Crystal; Space group; Case; measured; Functional; Remark; Volume [Å³/atom]
anatase titania; -; -; volume = 11.36 Å³/atom (diffraction); PET-MAD-S 1.6 (machine-learned potential); -; 11.3
LaSc3O6; R-3; -; -; PBEsol; -; 13.8
BaAgZnIn intermetallic; R3m; -; -; optB88-vdW; -; 28.4
CaCuO2; P4/mmm; +1% uniaxial strain along [100]; -; PBEsol; -; 11.5
IrRuCuAl; F-43m; -; -; PBEsol; -; 12.9
magnesium cadmium oxide Mg2CdO3; P-3m1; biaxial ε_∥ = +0.8%, (10-10) plane; -; mBEEF; -; 10.7
L12 FePt3; Pm-3m; -1.5% uniaxial strain along [110]; unstrained FePt3 (Pm-3m): volume = 14.42 Å³/atom (diffraction); HSE06; not the ground state; 14.6
niobium phosphide Nb2P3; P-6m2; -; -; r2SCAN+SOC; -; 17.0